First-principles data

Crystal, Space group, Method, Volume [Å³/atom], experiment
V2MoAu, P4/mmm, PET-OMat-S (machine-learned potential), 15.1, -
Ba4TeSe3, Im-3m, DFT-HSE06, 32.9, -
WMoRu5Ag, Amm2, SevenNet-0 (machine-learned potential), 15.1, -
TiRuIr2O8, Imm2, DFT-r2SCAN, 10.6, -
Ag4Al3, I4/mmm, DFT-r2SCAN, 16.5, -
AgNO3 (silver nitrate), P21212, DFT-PBEsol, 12.8, AgNO3 (Pbca): volume 12.97 Å³/atom (diffraction)
cubic perovskite SRO, -, PET-OMat-S (machine-learned potential), 12.5, SrRuO3 (Pnma): volume 12.08 Å³/atom (diffraction)
In4GaAs2N3, C2/m, DFT-PBEsol, 16.4, -
Mg2Ir2Li3Zn, C222, DFT (LDA), 13.5, -
BeZnSn2As4, I-42m, DFT-r2SCAN, 23.8, -
KAlS2, C2/c, DFT-r2SCAN, 26.7, -
BaPdZnAl, R3m, PET-OMAD-S (machine-learned potential), 24.0, -
NaLiCa2Tl2Sn2, P-4m2, DFT-PBEsol, 25.7, -
CrSi2-type vanadium digermanide, -, DFT-r2SCAN, 14.4, -
Ti5VPb2O, Cm, SevenNet-0 (machine-learned potential), 16.6, -
KBiSSe, Cm, DFT-PBEsol, 28.1, -
Ca2NbN3, C2/c, optB88-vdW, 15.6, -
Pt3Pd2Zn4, P-3m1, PET-MAD-S 1.6 (machine-learned potential), 14.3, -
ordered AlP0.5As0.5, I-42d, DFT-HSE06, 21.7, -
HCoO2, R-3m, r²SCAN+rVV10, 7.5, HCoO2 (P63/mmc): volume 7.77 Å³/atom (diffraction)
PtB2, Pmmn, DFT-r2SCAN, 10.0, -
Rh5Si3, Pbam, DFT-r2SCAN, 13.3, -
Co5Pd2, C2/m, DFT-r2SCAN, 12.1, -
Fe4TeSe3S4, Cm, mBEEF, 15.5, -